At the PET-MAD-S 1.6 (machine-learned potential) level, Sr2Ta2O7 in #63 (under 20 GPa) shows a V/N of 12.1 Å^3/atom. Experimentally, Sr2Ta2O7 (Cmc21) at ambient pressure has a volume of 13.84 Å³/atom (diffraction).
According to HSE06 hybrid DFT, BaCa4Zn in P4/mmm has a V/N of 40.7 Å^3/atom.
According to r2SCAN meta-GGA, Ag5Cu in #47 has a V/N of 16.4 Å^3/atom.
At the PET-OMat-S (machine-learned potential) level, OsPdSb in F-43m shows a V/N of 19.1 Å^3/atom.
According to rev-vdW-DF2, AsSCl in #156 has a V/N of 22.4 Å^3/atom.
According to DFT-LDA, AgBrCl in #10 has a V/N of 23.1 Å^3/atom.
According to r2SCAN meta-GGA, Ca2CuO3 in #71 (uniaxial [100] strain of -1%) has a V/N of 12.3 Å^3/atom. In the lab, unstrained Ca2CuO3 (Immm) shows a volume of 12.56 Å³/atom (diffraction).
According to r2SCAN meta-GGA, η-AuSn4 in #68 has a V/N of 25.5 Å^3/atom. In the lab, AuSn4 (Aea2) shows a volume of 24.84 Å³/atom (diffraction).
At the PET-OMAD-S (machine-learned potential) level, VNb2Mo5 in #139 shows a V/N of 15.5 Å^3/atom.
According to HSE06 hybrid DFT, MgZrGa2 in P4/mmm has a V/N of 17.9 Å^3/atom.
According to DFT (PBEsol), MgLuPt2Al2 in #164 has a V/N of 17.2 Å^3/atom.
According to optPBE-vdW, TaAg2 in Cmcm has a V/N of 17.8 Å^3/atom.
At the HSE06 hybrid DFT level, In4GaN2Sb3 in #160 shows a V/N of 25.1 Å^3/atom.
At the HSE06 hybrid DFT level, ordered LaTe0.5S0.5 in #194 shows a V/N of 29.4 Å^3/atom.
At the MS-PBEl level, SrLaAg2Ga2 in #164 shows a V/N of 25.6 Å^3/atom.
At the HSE06+D3(BJ) level, Zr2PtS4Se2 in #156 shows a V/N of 20.9 Å^3/atom.